Simulation summary

r²SCAN gives Au3Ag4In5 (Cm) (-2.25% biaxial strain in the (010) plane) a density of electronic states g(E) within roughly 0.4 eV on either side of the Fermi level of 0.277 states/eV per atom and a mean in-plane stress σ$_∥$ (positive = tensile) of -2.991 GPa.
r²SCAN gives MgZnO$_2$ (P3m1, #156) a volume per atom of 11.8 Å^3/atom.
GGA-PBEsol gives Fe$_2$Sn (Cmmm, #65) an E$_{form}$ of 0.27 eV atom⁻¹.
GGA-PBEsol gives TaNbO$_5$ (Pm, #6) (remark: doubtful) a harmonic mean of the directional hole effective masses of 2.156 m₀.
GLLB-SC gives Mg4TeSe3 (P-43m) a harmonic mean of the directional hole effective masses of 0.585 m₀.
PET-OMAD-S+D3(BJ) (machine-learned potential) predicts that Na$_4$Br$_3$Cl (Pm$\bar{3}$m, #221) (at 1.5 gigapascals) has a volume per atom of 22.5 Å^3/atom.
GGA-PBE predicts that Ta$_2$Si (I4/mcm, #140) (constrained to the Ta$_2$Co lattice) has a density of electronic states g(E) within roughly 0.2 eV on either side of the Fermi level of 0.549 states/eV per atom.
GGA-PBEsol gives W$_3$Ag (R$\bar{3}$m, #166) a D$_{calc}$ of 17.29 g cm⁻³, an average nearest-neighbour interatomic distance of 2.662 angstrom, a cell length a of 9.078 angstrom, a length of lattice vector c of 2.662 angstrom and an average of the 8 shortest interatomic distances from the Ag site of 2.741 angstrom.
rev-vdW-DF2 predicts that MoPtTe$_4$ (P2/m, #10) has a cell length a of 5.796 angstrom, a length of lattice vector b of 3.749 angstrom, a length of lattice vector c of 7.131 angstrom, a D$_{calc}$ of 8.597 g cm⁻³, an average nearest-neighbour interatomic distance of 2.716 angstrom and a lattice angle β of the conventional cell of 92.47 °.
GGA-PBE gives o-HfO$_2$ (Pca2$_1$, #29) ((001) plane strained biaxially by -2%) a volume per atom of 10.9 Å^3/atom. Experiment gives unstrained HfO2 (P21/c) a volume of 11.53 Å³/atom (diffraction).
r²SCAN+rVV10 predicts that SnNbS$_2$Se$_2$ (P3m1, #156) (at 4 gigapascals) has a density of electronic states g(E) within roughly 0.2 eV on either side of the Fermi level of 0.476 states/eV per atom.
GGA-PBEsol gives Y2TaNbO8 (C2) (-1% biaxial strain in the (001) plane) a longest Y bond length in the first coordination shell of 2.418 angstrom and an ε$_{zz}$ (z normal to the (001) plane) of 0.899 %.
GGA-PBEsol gives SnSiO$_4$ (P2, #3) (at 3 gigapascals) a computed lowest direct band-gap energy E$_{dir}$ of 2.224 eV.
HSE06@PBE predicts that Li$_2$GaAlO$_4$ (Pc, #7) ((001) plane strained biaxially by +3%) has a computed VBM–CBM gap of 5.67 eV.
revPBE+D3(BJ) gives BaSnF4 (P4/nmm) (+2% uniaxial strain along [110]) a computed lowest direct band-gap energy E$_{dir}$ of 3.511 eV.
r²SCAN predicts that tetragonal TiH$_2$ ((001) plane strained biaxially by -1.6%) has a volume per atom of 7.1 Å^3/atom. When unstrained TiH2 (I4/mmm) is measured, the volume is 7.25 Å³/atom (diffraction).
PBEsol+D3(BJ) gives C15 RbBi$_2$ (constrained to the CsBi$_2$ lattice) (remark: doubtful: the k-mesh, or the interpolation on it, may be too coarse) a density of electronic states g(E) within roughly 0.2 eV on either side of the Fermi level of 0.657 states/eV per atom.
LDA gives Ag$_2$TaNbO$_6$ (R$\bar{3}$, #148) a computed lowest direct band-gap energy E$_{dir}$ of 1.458 eV.
PET-OMat-S+D3(BJ) (machine-learned potential) gives Ga$_2$AlSbAs$_2$ (P3m1, #156) (-2% strain applied along the [11$\bar{2}$0] axis) a volume per atom of 24.7 Å^3/atom.
GGA-PBEsol predicts that HfGe$_3$O$_8$ (C2/m, #12) has a volume per atom of 10.2 Å^3/atom.
rigid-ion Morse (force field) predicts that rutile GeO2 (P42/mnm) (+1.5% uniaxial strain along [001]) has an E(ε) − E(0) of 2.952 meV per atom and a longitudinal stress in uniaxial tension (+) or compression (−) of 6.621 GPa.
PET-OMat-S (machine-learned potential) gives Ca$_3$SbN (Pm$\bar{3}$m, #221) a lowest zone-centre optic mode frequency (negative when imaginary) of 104.2 cm⁻¹.
GGA-PBE predicts that a freestanding sheet of WMo2ReS8 has a cell length a of 3.180 angstrom, a length of lattice vector b of 11.16 angstrom, an average nearest-neighbour interatomic distance of 2.397 angstrom, a vertical distance between the top and bottom atoms of 3.159 angstrom, a minimum distance from Mo to its nearest neighbors of 2.395 angstrom and a longest Mo bond length in the first coordination shell of 2.467 angstrom.
vdW-DF2 gives HfTi$_2$VO$_8$ (P$\bar{4}$m2, #115) a magnetic moment per atom of 0.08 μ_B/atom.